Simulation summary

## Gd6Ir7Al16 [Fm-3m, #225]
PBE+U results
formation energy: -0.8 eV/atom

## MgO [Fm-3m]
PBE0 results
theoretical band gap: 7.2 eV
experiment: band gap = 7.8 eV (rock-salt, approximate)

## RuNiSi2 [P21], -1% uniaxial strain along [010]
MACE-MPA-0 (machine-learned potential) results
volume: 12 Å³/atom

## Li2MoCo3O8 [Cc, #9]
DFT-r2SCAN results
largest spin moment on one atom: 0.810 μB

## ordered Hf0.2Ti0.8Se2 [P-3m1, #164], +0.75% uniaxial strain along [1-100]
PBE+D3(BJ) results
density of states within about 0.4 eV of the Fermi level: 0.296 states/eV per atom
energy relative to the unstrained cell: 0.335 meV/atom
uniaxial stress, positive in tension: 0.811 GPa

## MnNbAs2 [P-3m1, #164], +2% biaxial strain in the (0001) plane, other dimensions held
DFT-PBE results
remark: doubtful: it relaxed to a cell whose proportions differ from the given one's by over 8%
net magnetic moment: 0.9 μB/atom

## wurtzite ZnS [P63mc, #186]
DFT-PBEsol results
elastic constant C33: 150.5 GPa
elastic constant C44: 28.50 GPa
experiment: C33 = 140.8 GPa, C44 = 29 GPa (single crystal, ultrasonic)

## In3Ga2AlAs6 [P3m1]
PET-OMat-S (machine-learned potential) results
bulk modulus: 52 GPa

## HgP4 [P21/c]
DFT-r2SCAN results
formation energy: 0.0 eV/atom

## Sn4Ge3C [P-43m, #215]
DFT-PBE results
remark: doubtful
density of states within about 0.2 eV of the Fermi level: 0.135 states/eV per atom

## TiSSe [P-6m2, #187]
r²SCAN+rVV10 results
remark: doubtful
density of states within about 0.2 eV of the Fermi level: 0.251 states/eV per atom

## Sn2MgIn [Fm-3m], on the lattice of Sn2AuIn
DFT-PBE results
mean distance to the nearest neighbour: 3.185 Å
mean distance from the Mg site to its 8 nearest neighbours: 3.185 Å

## Na3AgO [Pm-3m], -2.4% biaxial strain in the (001) plane
DFT-PBEsol results
theoretical smallest direct gap: 0.545 eV

## CsLi2CuS2 [P-6m2, #187]
PET-OMat-S (machine-learned potential) results
remark: without LO-TO splitting
highest zone-center phonon frequency: 299 cm-1

## CdSnO3 [R32, #155]
DFT-PBE results
mean electron effective mass: 0.15 m_e

## In4Al2P3Sb3 [P3m1, #156], +0.75% uniaxial strain along [0001]
MACE-MPA-0 (machine-learned potential) results
volume: 29 Å³/atom

## SnSiC2 [P3m1]
DFT-PBE results
hole mass (harmonic mean over directions): 0.457 m_e
shear modulus (Hill average): 118.0 GPa
Young's modulus (Hill average): 281.3 GPa
elastic constant C11: 319.8 GPa
elastic constant C12: 79.88 GPa

## SiCO4 [C2, #5]
DFT (LDA) results
remark: doubtful
hole mass (harmonic mean over directions): 5.577 m_e

## B2Al5P2As5 [R3m]
DFT-PBE results
mean electron effective mass: 0.11 m_e

## CuAlCr4S8 [F-43m], +1% biaxial strain in the (111) plane
PBE0 results
largest spin moment on one atom: 3.125 μB
experiment: unstrained CuAlCr4S8 (F-43m): ordered moment = 2.2 μB (for Cr, 2 K, powder neutron diffraction)

## CuZr [Pm-3m], -3% biaxial strain in the (111) plane
DFT-PBEsol results
density of states within about 0.2 eV of the Fermi level: 1.319 states/eV per atom
mean Fermi velocity: 3.110 10⁵ m/s
largest spin moment on one atom: 0.004 μB
energy relative to the unstrained cell: 18.12 meV/atom
mean in-plane stress, positive in tension: -5.771 GPa

## ordered WS0.5Se1.5, sheet
SCAN results
hole mass (harmonic mean over directions): 0.393 m_e

## Fe4Co3Pd [Im-3m, #229], -1.5% uniaxial strain along [111]
EAM (force field) results
energy relative to the unstrained cell: 2.612 meV/atom
uniaxial stress, positive in tension: -4.855 GPa

## ordered CdS0.5Se0.5 [P-4m2, #115], -1% uniaxial strain along [100]
Stillinger-Weber (force field) results
remark: without LO-TO splitting
highest zone-center phonon frequency: 369 cm-1

## Ge2Sc2Te5 [Cm]
SevenNet-0 (machine-learned potential) results
bulk modulus: 35 GPa

## MgCd2Zn3O6 [Cm], -1.5% uniaxial strain along [001]
DFT-PBEsol results
longest distance from Cd to its first shell of neighbours: 2.188 Å
mean transverse strain: 0.608 %

## Ta2ZnSn [Pmmm, #47], -0.8% biaxial strain in the (001) plane
DFT-PBE results
remark: doubtful
mean Fermi velocity: 4.341 10⁵ m/s

## MnFeNi2 [P4/mmm, #123]
SCAN results
density of states within about 0.2 eV of the Fermi level: 0.666 states/eV per atom
mean Fermi velocity: 4.334 10⁵ m/s
spin polarisation near the Fermi level: -55.01 %
largest spin moment on one atom: 3.667 μB

## Na2TaNbO6 [R-3]
DFT-PBE results
volume: 12 Å³/atom

## Sr2N [R-3m]
r²SCAN+rVV10 results
volume: 29 Å³/atom

## NaBa2Fe3O6 [Fmmm, #69]
PBE+U results
largest spin moment on one atom: 3.680 μB

## FeP [F-43m, #216]
DFT (LDA) results
density: 4.998 g/cm³
mean distance to the nearest neighbour: 2.108 Å
lattice constant a: 4.868 Å
mean distance from the P site to its 4 nearest neighbours: 2.108 Å
experiment: FeP (orthorhombic, Pnma): density = 6.07 g/cm³